Computed values

Task: estimate the r²SCAN+D3(BJ) result for C10H24P2O4 (space group C2/m, No. 12).
Answer: mean atomic volume 9.3 A^3/atom

Task: estimate the GGA-PBEsol result for Sr2Fe2OSe2F2 (space group I4/mmm, No. 139) (nonmagnetic calculation).
Answer: mean atomic volume 15.1 A^3/atom

Q: What does r²SCAN give for Pb2TiSnO6 (lead titanium tin oxide) (space group Pmm2, No. 25)?
A: The mean atomic volume is 13.2 A^3/atom.

Task: estimate the PET-MAD-S 1.6 (machine-learned potential) result for Y4SeS4 (space group C2/m, No. 12).
Answer: mean atomic volume 24.5 A^3/atom

Task: estimate the GGA-PBEsol result for TaTiRu2 (space group Pmma) (+0.5% biaxial strain in the (010) plane).
Answer: mean atomic volume 15.1 A^3/atom

Q: What does r²SCAN give for intermetallic VCo3 (space group P63/mmc, No. 194) (biaxial ε_∥ = -1%, (10-10) plane)?
A: The mean atomic volume is 10.4 A^3/atom.
As measured, unstrained VCo3 (P6/mmm) has a volume of 11.21 Å³/atom (diffraction).

Task: estimate the optPBE-vdW result for ilmenite-type magnesium metagermanate (space group R-3, No. 148) (uniaxial strain ε = -0.5% along [1-100]).
Answer: mean atomic volume 10.0 A^3/atom
In the lab, unstrained MgGeO3 (R-3) shows a volume of 9.67 Å³/atom (diffraction).

Task: estimate the r²SCAN result for BaSrSn4 (space group P2/m).
Answer: mean atomic volume 34.5 A^3/atom

Task: estimate the BEEF-vdW result for Bi8Te3 (bismuth telluride) (space group R-3m, No. 166) (P = 6 GPa).
Answer: mean atomic volume 32.7 A^3/atom

Q: What does PET-OMAD-S (machine-learned potential) give for β-magnesium molybdate (space group C2/m, No. 12) (biaxial ε_∥ = -2.25%, (001) plane)?
A: The mean atomic volume is 13.0 A^3/atom.
In the lab, unstrained MgMoO4 (C2/m) shows a volume of 13.23 Å³/atom (293 K, diffraction).

Q: What does r²SCAN+rVV10 give for W2TiMoS8 (tungsten titanium molybdenum sulfide) (space group Pmm2, No. 25)?
A: The mean atomic volume is 18.3 A^3/atom.

Q: What does r²SCAN give for BaLuCuFeO5 (space group P4mm, No. 99) (uniaxial strain ε = +0.75% along [110]) (remark: not the ground state)?
A: The mean atomic volume is 12.7 A^3/atom.
Experimentally, unstrained BaLuCuFeO5 (P4mm) has a volume of 12.58 Å³/atom (diffraction).

Task: estimate the PET-OMat-S (machine-learned potential) result for RuAsTe (space group P21, No. 4).
Answer: mean atomic volume 20.2 A^3/atom

Q: What does PET-MAD-S 1.6 (machine-learned potential) give for Zn4P2ClI (space group R-3m, No. 166)?
A: The mean atomic volume is 19.5 A^3/atom.

Task: estimate the r²SCAN+rVV10 result for intermetallic TiMnIrNi (space group P42/mmc, No. 131).
Answer: mean atomic volume 13.4 A^3/atom

Task: estimate the GGA-PBEsol result for SnSi3O8 (space group C2, No. 5).
Answer: mean atomic volume 15.6 A^3/atom

Task: estimate the HSE result for intermetallic Ta7Ni (space group Pm-3, No. 200).
Answer: mean atomic volume 17.3 A^3/atom

Task: estimate the r²SCAN result for intermetallic FeGa2 (space group P4/mmm, No. 123) (remark: not the ground state; doubtful).
Answer: mean atomic volume 14.7 A^3/atom

Task: estimate the PET-OMat-S (machine-learned potential) result for Zn3SiGe2C3S3 (space group P31m, No. 157) (P31m ordering, 33% unlike pairs).
Answer: mean atomic volume 15.1 A^3/atom

Q: What does HSE06+D3(BJ) give for C10H20N6NiO8S2 (space group P-1, No. 2) (P = 1 GPa) (remark: doubtful: the cell isn't fully relaxed)?
A: The mean atomic volume is 8.6 A^3/atom.
In experiments on C10H20N6NiO8S2 (P-1) at ambient pressure, the volume is 9.36 Å³/atom (293 K, diffraction).

Q: What does BEEF-vdW give for stannite-type Cu2CdSnTe4 (biaxial ε_∥ = -2.4%, (110) plane)?
A: The mean atomic volume is 31.2 A^3/atom.

Q: What does HISS give for intermetallic Cu2CoAl4 (space group P4/mmm, No. 123)?
A: The mean atomic volume is 13.5 A^3/atom.

Q: What does Stillinger-Weber (force field) give for Cd3Zn2STe4 (space group R3m, No. 160)?
A: The mean atomic volume is 29.5 A^3/atom.

Q: What does r²SCAN give for CuCrTe2 (space group R-3m) (at 6 GPa) (remark: doubtful: it relaxed to a cell whose proportions differ from the given one's by over 8%)?
A: The mean atomic volume is 24.6 A^3/atom.